First-principles data

| Formula | Symmetry | Case | experiment | Functional | Atomic volume [Å³/atom] |
|---|---|---|---|---|---|
| beta-gallium oxide | C2/m | +1.5% [100] uniaxial strain | unstrained Ga2O3 (C2/m): volume 10.44 Å³/atom (273 K, diffraction) | GGA-PBEsol | 10.6 |
| monoclinic BaCaCd4Sb4 | P2/m | +1.5% [010] uniaxial strain | - | GGA-PBE | 31.7 |
| CuI | P4/nmm | - | CuI (F-43m): volume 27.74 Å³/atom (diffraction) | PET-OMat-S+D3(BJ) (machine-learned potential) | 24.6 |
| rhombohedral Bi2NiO6Pb | R3 | - | - | GGA-PBEsol | 13.6 |